DFT results

Crystal & Symmetry & Case & Theory & Cell volume per atom [A^3/atom] & experiment \\
\hline
NaBiS2 & I41/amd & +2.4% uniaxial strain along [100] & DFT (LDA) & 22.6 & - \\
wurtzite AlN & P63mc & - & rSCAN & 10.3 & volume = 10.43 Å³/atom (diffraction) \\
scandium indium aluminum oxide (ScIn$_{2}$AlO$_{6}$) & Cm & - & DFT-PBE & 13.1 & - \\
tin bismuth bromide (SnBiBr) & P3m1 & under an applied pressure of 1 GPa & PBE+D3(BJ) & 28.2 & - \\